Pu4C2Cl5 (Immm, no. 71) by r²SCAN -> volume per atom 22.5 Å^3/atom
PtAgZn6 (P-6m2) by r²SCAN -> volume per atom 14.3 Å^3/atom
Cs2Rb3InCl6 (C2/m) by r2SCAN+rVV10 -> volume per atom 36.6 Å^3/atom
BaCu2As4 (Fddd, no. 70) by r²SCAN -> volume per atom 22.3 Å^3/atom
SrAlSi (P-6m2, no. 187) by r²SCAN -> volume per atom 24.9 Å^3/atom
YbBr2 (Pbca) by r2SCAN+rVV10 -> volume per atom 28.6 Å^3/atom; vs lab value: YbBr2 (Pnnm): volume 33.46 Å³/atom (diffraction)
Ti5AlSn2 (I4/mcm) by r²SCAN -> volume per atom 18.1 Å^3/atom
NiRhCu (P3m1) by r²SCAN -> volume per atom 12.2 Å^3/atom
C16H22O10Pb2 (P-1) by r2SCAN+rVV10 -> volume per atom 9.7 Å^3/atom
Pd14PtAg (Amm2) by r²SCAN -> volume per atom 15.1 Å^3/atom
InCmSe2 (R-3m, no. 166) by r2SCAN+rVV10 -> volume per atom 29.1 Å^3/atom
Sr3Pd3Zn8 (Immm, no. 71) by r²SCAN -> volume per atom 19.9 Å^3/atom
ordered Sr2Mg0.5Zn0.5 (P4/mmm, no. 123) by r²SCAN -> volume per atom 40.3 Å^3/atom
Ta3Mn3C (I4_1md, no. 109) by r²SCAN -> volume per atom 14.0 Å^3/atom
Cs2BiWO4(PO4) (Ibca, no. 73) by r²SCAN -> volume per atom 18.7 Å^3/atom; vs lab value: volume 18.49 Å³/atom (293 K, diffraction)
CaZn2Br6·6H2O (C2/m) by r2SCAN+rVV10 -> volume per atom 15.6 Å^3/atom
Tl3Y3HfS8 (R-3m) by r2SCAN+rVV10 -> volume per atom 26.6 Å^3/atom
CaCO3·H2O (P3_1, no. 144) by r2SCAN+rVV10 -> volume per atom 9.8 Å^3/atom; vs lab value: volume 10.14 Å³/atom (diffraction)
Ti8CoAl2 (Immm) by r²SCAN -> volume per atom 16.4 Å^3/atom
NiIr3 (I4/mmm, no. 139) by r²SCAN -> volume per atom 13.4 Å^3/atom
Rh2SnSb (Pmn2_1, no. 31) by r²SCAN -> volume per atom 18.5 Å^3/atom
Mg2Pt2Ge (C2/c, no. 15) by r²SCAN -> volume per atom 17.4 Å^3/atom
Zr2Ni (Pnma, no. 62) by r²SCAN -> volume per atom 19.0 Å^3/atom; vs lab value: Zr2Ni (I4/mcm): volume 18.32 Å³/atom (diffraction)
C17H12Cl2N2O2S2 (P-1, no. 2) by r2SCAN+rVV10 -> volume per atom 11.2 Å^3/atom